[BEEF-vdW] AlYCO (P6_3mc, hexagonal), (11-20) surface, 3.4 Å film: CBM depth below vacuum = 2.6 eV
[SevenNet-0 (machine-learned potential)] ordered SrMg0.5Zn0.5 (Fm-3m, cubic): polycrystalline longitudinal sound velocity = 3.182 km s⁻¹, aggregate shear-wave velocity V_S = 1.712 km s⁻¹, θ_D from the mean sound velocity = 176.7 K
[DFT-PBEsol] Mo4W2TaTi (R-3m, rhombohedral): formation energy = -0.1 eV atom⁻¹
[PET-OMAD-S+D3(BJ) (machine-learned potential)] HgZnMg2Te4 (Pm, monoclinic): average volume per atom = 31 A^3/atom
[DFT-PBEsol] ZnTi3N (P6_3/mmc, hexagonal), As_N, 1 in 6: substitution energy = 5.3 eV
[optB88-vdW] Ru6Ge2Si (P-62m, hexagonal): average DOS within approximately ±0.4 eV of the Fermi level = 1.206 states/eV per atom
[mTASK] MgZnSSe (Cm), P substituting for Se (next to 4 Zn), 11.1% P: highest spin magnetic moment among all atomic sites = 0.220 μB
[DFT-PBEsol] Bi2Si3O9 (P6_3/m, hexagonal), Se_Bi, 1 in 4: M_tot per cell = 1 μB, highest spin magnetic moment among all atomic sites = 0.289 μB
[PET-MAD-S 1.6 (machine-learned potential)] ordered In0.5Ga0.5N (Pm, monoclinic), Pb_In (site 2 of 3), 1 in 6: substitution energy = 1.9 eV
[hybrid DFT (HSE06)] Al9Ag2Ca3 (C2/m, monoclinic), Hg_Al (8-fold site), 1 in 18: average DOS within approximately ±0.4 eV of the Fermi level = 0.209 states/eV per atom
[DFT-PBEsol] MnKSbCl6 (P312, trigonal): highest spin magnetic moment among all atomic sites = 4.400 μB
[MACE-MPA-0 (machine-learned potential)] Mn2Fe3Pt2Ni3 (P4mm) (remark: not the ground state): average volume per atom = 13 A^3/atom
[DFT (r2SCAN)] NaIO3 (Pnma, orthorhombic), Vac_Na (q = 0), 40-atom cell: M_tot per cell = 1 μB, highest spin magnetic moment among all atomic sites = 0.447 μB
[WC] ordered InP0.5As0.5 (Pmm2, orthorhombic), In_P (q = 0) (site 2 of 3), 32-atom cell, from the pure elements (remark: doubtful: it includes the strain energy of another functional's geometry): E_form = 2.3 eV
[DFT-PBEsol] ReInBa2O6 (Fm-3m, cubic), Zn_In, 1 in 4: average DOS within approximately ±0.4 eV of the Fermi level = 0.363 states/eV per atom, spin polarization P close to the Fermi level = 77.96 %, M_tot per cell = 7 μB, highest spin magnetic moment among all atomic sites = 0.885 μB
[DFT (LDA)] AlNiPdRh (F-43m, cubic): total magnetic moment per atom = 0.2 μ_B/atom
[HSE06+D3(BJ)] SnTiZrS6 (P3m1, trigonal), Sc_Ti, 1 in 4: substitution energy = -0.5 eV
[rMS-RPBEl] Fe2CaSi2 (I4/mmm, tetragonal): average DOS within approximately ±0.2 eV of the Fermi level = 0.491 states/eV per atom, spin polarization P close to the Fermi level = -2.06 %, highest spin magnetic moment among all atomic sites = 1.856 μB
[DFT (r2SCAN)] CaCu2Zn2 (I4/mmm), (100) surface, 4.1 Å film: surface formation energy = 1.0 J/m²
[DFT-PBEsol] CeN (Fm-3m, cubic): average volume per atom = 16 A^3/atom [measured: volume 15.73 Å³/atom (diffraction)]
[DFT (r2SCAN)] MgZrIrIn (F-43m), (110) surface, 4.6 Å film: surface formation energy = 1.4 J/m²
[DFT (r2SCAN)] VCo4Al5 (P4/mmm), neutral Al-on-Co antisite (site 1 of 2), 40-atom cell, from the pure elements: E_form = 1.7 eV
[hybrid DFT (HSE06)] SrScHfPt2 (I-4m2), (100) surface, 6.8 Å film: calculated energy band gap = 0.0 eV
[DFT (r2SCAN)] YbKS2, (11-20) film, about 8 Å thick, with Rb for the outermost K (remark: 4f levels left out): CBM depth below vacuum = 1.8 eV
[hybrid DFT (HSE06)] Ru2BiLaO6 (Imm2, orthorhombic), Vac_Ru (q = 0), 30-atom cell: M_tot per cell = 8 μB, highest spin magnetic moment among all atomic sites = 1.187 μB
[PET-OMAD-S (machine-learned potential)] AlGeP (P3m1), Sn substituting for Ge (next to 1 Al and 3 Ge), 1 in 8: substitution energy = 0.5 eV
[r2SCAN+SOC] GaAl5Cu4Sc2 (Cmmm, orthorhombic): calculated energy band gap = 0.0 eV
[MS1] tetragonal YSi2, Zr_Y, 1 in 10: substitution energy = 0.8 eV
[SCAN] Ni2Ge (P63/mmc), As substituting for Ge, 1 in 12: average DOS within approximately ±0.4 eV of the Fermi level = 0.561 states/eV per atom
[DFT-PBEsol] InAlSe2 (I4/mcm), P substituting for Se, 1 in 16: average DOS within approximately ±0.4 eV of the Fermi level = 0.196 states/eV per atom
[hybrid DFT (HSE06)] RbNiInCl6 (P312), (11-20) surface, 9.5 Å film: highest spin magnetic moment among all atomic sites = 1.708 μB
[DFT-PBEsol] Y6Sb5Se (C2/m, monoclinic), As_Sb (site 2 of 3), 1 in 15: substitution energy = -0.7 eV